[PBEsol] ScHfMo2Ga2 (#38) (remark: doubtful: the average over energy may be far from the value at the Fermi level itself, and can even change the other way): near-Fermi-level density of states (DOS, window half-width ≈ 0.4 eV) = 0.718 states/eV per atom
[r2SCAN] W2NbCN2 (Cm), Cm order with 67% unlike pairs: near-Fermi-level density of states (DOS, window half-width ≈ 0.4 eV) = 0.351 states/eV per atom, energy relative to the ordered Pm structure = 10.70 meV atom⁻¹
[r2SCAN] T2-Mo5B2Si, under 7.5 GPa: near-Fermi-level density of states (DOS, window half-width ≈ 0.4 eV) = 0.571 states/eV per atom
[PBE+D3(BJ)] CuO (#194), under 1 GPa (remark: doubtful): near-Fermi-level density of states (DOS, window half-width ≈ 0.4 eV) = 0.941 states/eV per atom
[WC] PdRu5GeSi5 (#25), in the unit cell of PdNi5GeSi5: near-Fermi-level density of states (DOS, window half-width ≈ 0.4 eV) = 0.664 states/eV per atom
[PBEsol] VTa2NbO8 (#35), under biaxial strain of +2% in the (001) plane, other dimensions fixed: near-Fermi-level density of states (DOS, window half-width ≈ 0.4 eV) = 0.402 states/eV per atom, spin polarization near E_F = 29.80 %, highest spin magnetic moment among all atomic sites = 2.028 Bohr magnetons, average in-plane stress (tensile positive) = 9.663 GPa
[PBE] Ta3SnTe6 (#193) (remark: doubtful): near-Fermi-level density of states (DOS, window half-width ≈ 0.4 eV) = 0.370 states/eV per atom
[PBE] MnFePt2 (#47): near-Fermi-level density of states (DOS, window half-width ≈ 0.4 eV) = 0.649 states/eV per atom, highest spin magnetic moment among all atomic sites = 3.337 Bohr magnetons
[PBE] Mo3PtS8 (P-6m2): near-Fermi-level density of states (DOS, window half-width ≈ 0.4 eV) = 0.249 states/eV per atom
[PBE] Si3C2Ge (#36), under 16 GPa (remark: doubtful): near-Fermi-level density of states (DOS, window half-width ≈ 0.4 eV) = 0.208 states/eV per atom
[AM05] LaNi3 (R-3m) (remark: doubtful): near-Fermi-level density of states (DOS, window half-width ≈ 0.4 eV) = 0.829 states/eV per atom
[PBE+D3(BJ)] Ga6SbPSe4 (#12): near-Fermi-level density of states (DOS, window half-width ≈ 0.4 eV) = 0.306 states/eV per atom
[r²SCAN+rVV10] Fe7Co4Ni3 (P4/mmm), at 16 GPa: near-Fermi-level density of states (DOS, window half-width ≈ 0.4 eV) = 0.776 states/eV per atom, spin polarization near E_F = -67.56 %, highest spin magnetic moment among all atomic sites = 2.960 Bohr magnetons
[PBEsol] In3AlN3As (#156): near-Fermi-level density of states (DOS, window half-width ≈ 0.4 eV) = 0.075 states/eV per atom
[revPBE] Zr3Ta3Mo2Si4 (#38), applied [100]–[001] shear of +3.6%: near-Fermi-level density of states (DOS, window half-width ≈ 0.4 eV) = 0.653 states/eV per atom
[rev-vdW-DF2] Pt10Zn3Sn3 (#38), biaxially strained by -1.2% in the (100) plane (remark: doubtful: the average over energy may be far from the value at the Fermi level itself, and can even change the other way): near-Fermi-level density of states (DOS, window half-width ≈ 0.4 eV) = 0.310 states/eV per atom
[PBEsol] InGa3Sb2P6 (#115), in the unit cell of InGa3Al2P6: near-Fermi-level density of states (DOS, window half-width ≈ 0.4 eV) = 0.440 states/eV per atom
[PBEsol] HfFe6Ge6 (#191): near-Fermi-level density of states (DOS, window half-width ≈ 0.4 eV) = 0.891 states/eV per atom, spin polarization near E_F = -24.32 %, highest spin magnetic moment among all atomic sites = 1.843 Bohr magnetons [observed: ordered moment 1.9 μB (for Fe, powder neutron diffraction at low temperature)]
[r2SCAN] Pt2NiAg2Cu7 (#25): near-Fermi-level density of states (DOS, window half-width ≈ 0.4 eV) = 0.427 states/eV per atom
[r2SCAN] Nb2Ti6Si7Ge (#47), under 2 GPa: near-Fermi-level density of states (DOS, window half-width ≈ 0.4 eV) = 0.545 states/eV per atom
[LDA] HfNb3O8 (#71), under 12 GPa: near-Fermi-level density of states (DOS, window half-width ≈ 0.4 eV) = 0.466 states/eV per atom
[PBE] Ti2Cr2AlN3 (#186), biaxially strained by -3% in the (0001) plane: near-Fermi-level density of states (DOS, window half-width ≈ 0.4 eV) = 0.534 states/eV per atom, ΔE vs. the undeformed cell = 27.04 meV atom⁻¹, average in-plane stress (tensile positive) = -13.33 GPa
[PBEsol] TaSiC2 (P63mc): near-Fermi-level density of states (DOS, window half-width ≈ 0.4 eV) = 0.352 states/eV per atom
[r2SCAN] Cr6PSb5 (#155): near-Fermi-level density of states (DOS, window half-width ≈ 0.4 eV) = 0.450 states/eV per atom, spin polarization near E_F = 27.77 %, highest spin magnetic moment among all atomic sites = 3.083 Bohr magnetons